Q: What does DFT (LDA) give for a nanosheet of ScFeCl<sub>6</sub> in R3, no. 146 (2L)?
A: The net magnetization is 0.62 μB/atom.

Q: What does DFT-PBEsol give for Li<sub>2</sub>CaSiO<sub>4</sub>(100) in I-42m, no. 121 (film thickness 5.0 Å)?
A: The ionization potential (IP) is 6.64 eV.

Task: estimate the DFT-PBEsol result for a Na dopant on a Sr site (Na_Sr) in tetragonal strontium hafnium ruthenium oxide Sr2HfRuO6 in I4/m (1/6 substitution).
Answer: a-axis length 5.601 Å, cell length c 8.025 Å, mean dopant–neighbour distance over the 12 closest atoms 2.840 Å and change in average atomic volume -0.802 %

Task: estimate the MS2 result for a neutral Ti vacancy in Ti4Co7Ge6 in Im-3m (34-atom cell).
Answer: electronic density of states near the Fermi level (within about 0.4 eV) 0.556 states/eV per atom

Q: What does r²SCAN+D3(BJ) give for WMoS2Te2 in Cm (remark: doubtful)?
A: The conduction-band effective mass is 0.55 mₑ.

Q: What does MACE-MPA-0 (machine-learned potential) give for Hf<sub>2</sub>TiCN<sub>2</sub>(010) in Imm2, no. 44 (film thickness 11.3 Å)?
A: The E<sub>surf</sub> is 1.56 J/m².

Q: What does DFT (LDA) give for I substituting for Te in ZrTe<sub>2</sub> in P-3m1, no. 164 (12.5% I doping, +1% biaxial strain in the (0001) plane)?
A: The electronic density of states near the Fermi level (within about 0.4 eV) is 0.400 states/eV per atom.

Q: What does r²SCAN+rVV10 give for Pb substituting for In (site 4 of 4) in ordered In<sub>0.8</sub>Ga<sub>0.2</sub>P in Cm, no. 8 (substitution level 1/12) (remark: doubtful)?
A: The total spin magnetic moment of the cell is 0.475 μ_B and the maximum spin magnetic moment on a single atom is 0.070 μ_B.

Task: estimate the DFT (LDA) result for Cu<sub>2</sub>Al<sub>3</sub> in P-3m1, no. 164 (+1.6% biaxial strain in the (0001) plane).
Answer: electronic density of states near the Fermi level (within about 0.4 eV) 0.293 states/eV per atom

Q: What does DFT-PBEsol give for a nanosheet of HfZrTa<sub>2</sub>Se<sub>8</sub>?
A: The calculated energy band gap is 0.00 eV.

Q: What does PBE+D3(BJ) give for neutral antisite Se on the W sublattice (site 1 of 2) in TaW<sub>2</sub>MoSe<sub>8</sub> in Pmm2, no. 25 (24-atom host supercell, chemical potentials taken from the elemental phases)?
A: The E<sub>f</sub> is 3.64 eV.

Task: estimate the DFT-PBEsol result for La<sub>7</sub>Sc in P-6m2, no. 187.
Answer: electronic density of states near the Fermi level (within about 0.4 eV) 1.684 states/eV per atom, polycrystalline shear modulus in the Voigt-Reuss-Hill approximation 15.51 GPa, Young's modulus (Voigt–Reuss–Hill average) 39.62 GPa, highest Γ-point phonon frequency of the simulation cell 125.0 cm^-1, Poisson's ratio ν<sub>H</sub> in the Hill approximation 0.277 and longitudinal wave velocity of the polycrystalline aggregate 2.801 km/s

Q: What does DFT-PBE give for CsAuI<sub>2</sub>Cl in I4/mmm, no. 139?
A: The formation energy from the elements is -0.94 eV/atom.

Task: estimate the DFT-PBEsol result for Si<sub>2</sub>SnC in P31m, no. 157.
Answer: formation energy from the elements 0.32 eV/atom

Q: What does DFT (LDA) give for a neutral Ba vacancy in NaCl-type BaTe (periodic cell with 32 atoms) (remark: doubtful)?
A: The total spin magnetic moment of the cell is 0.235 μ_B and the maximum spin magnetic moment on a single atom is 0.025 μ_B.

When SrTiO3 (Pm-3m) is measured, the volume is 11.91 Å³/atom (diffraction).
Q: What does MS2 give for cubic SrTiO<sub>3</sub> in Pm-3m, no. 221?
A: The atomic volume is 12.0 Å^3/atom.

Q: What does DFT (LDA) give for TiReFeCo(110) in P4mm, no. 99 (film thickness 6.2 Å)?
A: The E<sub>surf</sub> is 2.83 J/m².

Q: What does DFT-PBE give for a neutral N vacancy (site 1 of 2) in ZrTiN<sub>2</sub>O in Cc, no. 9 (periodic cell with 30 atoms)?
A: The average outward relaxation of the first-neighbor shell around the defect is 0.123 Å and the largest displacement magnitude among host-lattice atoms is 0.288 Å.

Q: What does DFT-PBEsol give for the (100) surface of La2Co2O3Se2 in I4/mmm (6.0 Å film) (remark: not the ground state)?
A: The electronic density of states near the Fermi level (within about 0.2 eV) is 0.475 states/eV per atom, the electron spin polarization in an energy window around E<sub>F</sub> is -48.59 % and the maximum spin magnetic moment on a single atom is 1.921 μ_B.

Task: estimate the DFT-PBE result for cubic BaCl<sub>2</sub>(110) in Fm-3m, no. 225 (film thickness 12.9 Å).
Answer: ionization potential (IP) 6.11 eV

Q: What does DFT (r2SCAN) give for W substituting for Sb in Cu3SbSe4 in I-42m (1 in 4)?
A: The electronic density of states near the Fermi level (within about 0.4 eV) is 0.289 states/eV per atom.

Q: What does r²SCAN+D3(BJ) give for InGa<sub>2</sub>As<sub>2</sub>Sb(11-20) in P3m1, no. 156 (film thickness 6.4 Å) (remark: doubtful: it includes the strain energy of another functional's geometry)?
A: The E<sub>surf</sub> is 0.62 J/m².

Q: What does DFT (r2SCAN) give for YAuPb(110) in F-43m, no. 216 (film thickness 11.9 Å) (remark: doubtful: it includes the strain energy of another functional's geometry)?
A: The E<sub>surf</sub> is 1.14 J/m².

Measurements on Na3Bi (P63/mmc) find a formation enthalpy of -180 kJ/mol (powder, experimental enthalpy quoted from thermochemical tables).
Task: estimate the SevenNet-l3i5+D3(BJ) (machine-learned potential) result for Na3Bi in Fm-3m.
Answer: formation energy from the elements -0.42 eV/atom